Relaxed structures from a DFT study of Mn on Sr's site in SrBi2Ta2O9 (Cmc21)

They can include metastable forms and reference structures, such as a clean host or a free molecule. Learned potentials proposed many of the starting structures, and made any amorphous part.

A periodic cell (Bi16MnO72Sr7Ta16, charge +3, net moment 4 μB), relaxed in DD-RSH-CAM:
112
Lattice="0 0 -11.1166 0 11.1055 -5.5583 12.5713 -2.7764 0" pbc="T T T"
O 10.347 8.229 -15.368
O 6.291 8.43 -15.109
O 8.718 4.54 -14.227
O 3.879 7.333 -14.183
Ta 10.537 4.207 -14.091
O 0.009 6.724 -14.068
Ta 2.06 6.992 -14.097
Sr 0.013 9.724 -13.977
Bi 5.053 3.911 -13.482
Bi 5.065 9.458 -13.468
Bi 7.554 6.689 -13.423
O 10.516 2.724 -12.697
O 2.07 5.489 -12.704
O 10.873 5.531 -12.683
O 1.699 8.297 -12.679
O 10.444 8.339 -12.649
O 1.432 2.655 -12.547
O 6.243 2.578 -12.358
O 6.357 5.325 -12.343
O 6.242 8.109 -12.338
O 8.691 0.953 -11.352
O 8.665 6.532 -11.365
O 3.915 9.3 -11.362
O 12.552 -2.267 -11.286
Mn 12.567 -0.382 -11.281
Ta 10.428 1.477 -11.251
O 3.878 3.707 -11.346
Ta 2.147 4.247 -11.265
O 0.001 4.297 -11.321
Sr 0.003 6.984 -11.251
O -0.001 9.924 -11.308
Ta 10.479 6.909 -11.241
Ta 2.097 9.686 -11.248
Bi 5.041 1.543 -10.677
Bi 7.497 4.32 -10.683
Bi 5.009 7.152 -10.688
Bi 7.56 -1.223 -10.644
O 11.159 -0.084 -10.038
O 1.394 2.68 -10.042
O 2.05 -0.085 -9.886
O 10.513 2.737 -9.863
O 2.056 5.51 -9.872
O 10.878 5.541 -9.891
O 1.691 8.328 -9.898
O 10.473 8.308 -9.866
O 6.347 0.139 -9.563
O 6.205 2.926 -9.578
O 6.314 5.707 -9.591
O 6.253 8.474 -9.581
O 8.776 -0.859 -8.702
O 3.781 1.837 -8.729
O 3.869 7.318 -8.586
Ta 10.557 -1.43 -8.474
Ta 1.994 1.348 -8.487
O 8.694 4.529 -8.534
O 0.006 6.75 -8.525
Sr 12.569 6.937 -8.549
O 12.547 -1.68 -8.376
Sr 12.566 1.452 -8.407
Ta 10.507 4.22 -8.393
Ta 2.059 6.984 -8.405
Bi 7.459 6.684 -7.979
Bi 5.124 9.515 -7.965
Bi 7.548 1.16 -7.899
Bi 4.977 3.906 -7.883
O 1.696 2.773 -7.166
O 2.105 -0.025 -7.141
O 10.87 0.009 -7.146
O 10.545 2.781 -7.096
O 2.05 5.554 -7.106
O 10.476 8.219 -7.107
O 1.632 8.366 -7.051
O 10.944 5.593 -7.049
O 6.411 -0.259 -6.806
O 6.139 2.509 -6.796
O 6.317 5.322 -6.805
O 6.219 8.1 -6.836
O 8.668 0.991 -5.783
O 3.894 3.72 -5.79
Ta 10.5 1.328 -5.682
Sr 0 1.368 -5.697
Ta 2.064 4.104 -5.676
O 0.01 4.33 -5.747
O 8.538 6.537 -5.711
Sr 0.005 6.843 -5.703
Ta 10.269 6.942 -5.657
O 4.048 9.372 -5.67
Ta 2.306 9.715 -5.691
Bi 7.572 -1.177 -5.146
Bi 4.962 1.57 -5.105
Bi 7.493 4.271 -5.129
Bi 5.115 7.058 -5.118
O 2.107 0.007 -4.356
O 10.565 2.785 -4.352
O 2.04 5.559 -4.356
O 11.002 5.605 -4.389
O 1.611 8.364 -4.391
O 10.886 0.004 -4.299
O 1.687 2.786 -4.306
O 6.339 0.12 -4.009
O 6.202 2.886 -4.018
O 6.326 5.63 -4.006
O 0.015 1.086 -3.102
O 3.812 1.837 -2.972
Sr 0.005 4.207 -2.999
Ta 10.558 -1.45 -2.886
O 8.778 -0.943 -2.919
Ta 2.018 1.321 -2.887
Bi 7.543 1.14 -2.375
O 2.2 -0.138 -1.62
O 11.156 -0.124 -1.425
O 6.385 -0.213 -1.266

A periodic cell (Bi16MnO72Sr7Ta16, charge +3, net moment 2 μB), relaxed in DD-RSH-CAM with forces of up to 0.11 eV/Å left:
112
Lattice="0 0 -11.1166 0 11.1055 -5.5583 12.5713 -2.7764 0" pbc="T T T"
O 10.357 8.234 -15.383
O 6.295 8.434 -15.109
O 8.717 4.538 -14.234
O 3.88 7.335 -14.185
Ta 10.536 4.205 -14.092
O 0.009 6.725 -14.07
Ta 2.063 6.988 -14.095
Sr 0.015 9.718 -13.967
Bi 5.051 3.913 -13.48
Bi 5.071 9.458 -13.47
Bi 7.552 6.69 -13.42
O 10.511 2.722 -12.705
O 2.076 5.486 -12.711
O 10.87 5.526 -12.68
O 1.702 8.291 -12.675
O 10.443 8.329 -12.659
O 1.435 2.649 -12.545
O 6.243 2.58 -12.355
O 6.356 5.323 -12.343
O 6.241 8.105 -12.342
O 8.7 0.952 -11.353
O 8.662 6.533 -11.366
O 3.917 9.296 -11.358
O 12.557 -2.18 -11.281
Mn 12.568 -0.39 -11.281
Ta 10.439 1.48 -11.253
O 3.87 3.703 -11.343
Ta 2.138 4.249 -11.263
O 0.002 4.323 -11.326
O 12.569 7.146 -11.31
Ta 10.476 6.905 -11.242
Sr 0.002 6.982 -11.246
Ta 2.1 9.682 -11.248
Bi 5.04 1.548 -10.68
Bi 7.492 4.317 -10.685
Bi 5.009 7.157 -10.687
Bi 7.568 -1.214 -10.648
O 11.158 -0.084 -10.037
O 1.398 2.689 -10.033
O 2.034 -0.081 -9.896
O 10.516 2.744 -9.867
O 2.056 5.521 -9.877
O 10.874 5.544 -9.888
O 1.691 8.331 -9.894
O 10.473 8.311 -9.871
O 6.351 0.144 -9.563
O 6.202 2.927 -9.577
O 6.311 5.703 -9.591
O 6.257 8.47 -9.579
O 8.777 -0.859 -8.702
O 3.781 1.828 -8.729
Sr 12.567 6.928 -8.55
O 3.87 7.32 -8.588
Ta 10.559 -1.432 -8.475
Ta 1.993 1.347 -8.488
O 8.692 4.527 -8.534
O 0.007 6.752 -8.521
O 12.546 -1.682 -8.378
Sr 12.567 1.45 -8.409
Ta 10.503 4.214 -8.392
Ta 2.062 6.981 -8.403
Bi 7.448 6.685 -7.987
Bi 5.139 9.517 -7.973
Bi 7.547 1.16 -7.901
Bi 4.975 3.903 -7.884
O 1.695 2.767 -7.163
O 2.103 -0.033 -7.147
O 10.871 0.003 -7.142
O 10.541 2.775 -7.1
O 2.055 5.549 -7.109
O 10.489 8.214 -7.105
O 10.938 5.589 -7.046
O 1.637 8.364 -7.047
O 6.417 -0.262 -6.809
O 6.136 2.509 -6.796
O 6.31 5.324 -6.807
O 6.222 8.102 -6.837
O 8.67 0.981 -5.773
O 3.892 3.707 -5.783
O 0.01 4.332 -5.751
Ta 10.503 1.324 -5.681
Sr 0 1.362 -5.696
Ta 2.061 4.1 -5.673
O 8.528 6.531 -5.707
Sr 0.005 6.844 -5.7
Ta 10.259 6.934 -5.658
O 4.056 9.376 -5.664
Ta 2.312 9.708 -5.687
Bi 7.575 -1.166 -5.142
Bi 4.957 1.578 -5.103
Bi 7.488 4.274 -5.128
Bi 5.118 7.063 -5.121
O 2.109 0.007 -4.358
O 10.566 2.788 -4.359
O 2.04 5.561 -4.36
O 11 5.611 -4.388
O 1.614 8.366 -4.388
O 10.891 0.004 -4.296
O 1.683 2.786 -4.303
O 6.338 0.118 -4.003
O 6.202 2.886 -4.011
O 6.321 5.63 -4.003
O 0.016 1.078 -3.1
O 3.811 1.831 -2.974
Sr 0.006 4.208 -2.988
Ta 10.558 -1.453 -2.885
O 8.78 -0.946 -2.92
Ta 2.016 1.317 -2.885
Bi 7.54 1.141 -2.375
O 2.185 -0.144 -1.615
O 11.154 -0.122 -1.429
O 6.386 -0.21 -1.264
